In experiments on H12CuSnN2O6 (P-1), the volume is 7.88 Å³/atom (diffraction). PET-OMat-S+D3(BJ) (machine-learned potential) gives triclinic H12CuSnN2O6 (P-1, triclinic) a volume of 7.6 Å³/atom.
Experiment gives Rb2SnI6 (Fm-3m) a volume of 43.36 Å³/atom (diffraction). PET-MAD-S 1.6 (machine-learned potential) predicts that cubic rubidium hexaiodostannate (Fm-3m, cubic) has a volume of 43.4 Å³/atom.
PET-OMat-S (machine-learned potential) predicts that orthorhombic InAuSTe (I212121, orthorhombic) has a volume of 29.3 Å³/atom.
PBE predicts that AgCuO4 (Imma) has a volume of 13.4 Å³/atom.
PBE gives rhombohedral NbSc2SrO6 (R32, rhombohedral) (pressure: 4.5 GPa) a volume of 12.6 Å³/atom.
r2SCAN predicts that cubic Cs2ClBr (Fm-3m, cubic) has a volume of 38.1 Å³/atom.
PET-MAD-S 1.6 (machine-learned potential) predicts that monoclinic GeSi2N4 (Pm, monoclinic) has a volume of 11.0 Å³/atom.
PBE+D3(BJ) gives AlB3N2P2 (Pmm2) a volume of 13.2 Å³/atom.
PBEsol gives monoclinic vanadium diphosphide (C2/m, monoclinic) a volume of 13.4 Å³/atom.
SevenNet-0 (machine-learned potential) gives tetragonal TaInN2F2 (P-4m2, tetragonal) a volume of 11.7 Å³/atom.
r2SCAN+rVV10 predicts that trigonal PbSi3C3Sn (P3m1, trigonal) (+0.8% isotropic strain within the (0001) plane) has a volume of 15.3 Å³/atom.
PBE predicts that tetragonal VTi3O8 (P-4m2, tetragonal) (under uniaxial strain of -1.6% in the [001] direction) has a volume of 11.4 Å³/atom.
PBEsol gives rhombohedral NbTaAg2O6 (R-3, rhombohedral) a volume of 11.9 Å³/atom.
PBE+U gives OsCrO4 (C2/m) a volume of 10.7 Å³/atom.
PBEsol gives InGa2Al3As6 (Pm) a volume of 23.6 Å³/atom.
GFN1-xTB (tight binding) predicts that orthorhombic SnGe (Imm2, orthorhombic) (-1.2% isotropic strain within the (100) plane) has a volume of 28.2 Å³/atom.
GFN1-xTB (tight binding) gives trigonal Nb3ReS4Se4 (P3m1, trigonal) a volume of 17.0 Å³/atom.
PBEsol predicts that orthorhombic Sb3InO4Se2 (Amm2, orthorhombic) (pressure: 4 GPa) has a volume of 15.8 Å³/atom.
Experimentally, NaTaO3 (Pm-3m) has a volume of 12.15 Å³/atom (diffraction). r2SCAN predicts that cubic perovskite sodium tantalate has a volume of 12.3 Å³/atom.
MACE-MPA-0 (machine-learned potential) predicts that tetragonal ZnCdMg2O4 (P4/mmm, tetragonal) has a volume of 11.0 Å³/atom.
PBE gives cubic PbHfSr2O6 (Fm-3m, cubic) a volume of 14.9 Å³/atom.
When NiTmSb (F-43m) is measured, the volume is 20.26 Å³/atom (diffraction). PBEsol gives half-Heusler NiTmSb a volume of 20.5 Å³/atom.
As measured, unstrained C (P63/mmc) has a volume of 8.82 Å³/atom (diffraction). GFN1-xTB (tight binding) gives graphite (C) (P63/mmc) (-1% biaxial strain in the (0001) plane) a volume of 8.4 Å³/atom.
In experiments on unstrained HfSi (Pnma), the volume is 16.97 Å³/atom (diffraction). PBE gives FeB-type hafnium monosilicide (-3% isotropic strain within the (001) plane) a volume of 16.4 Å³/atom.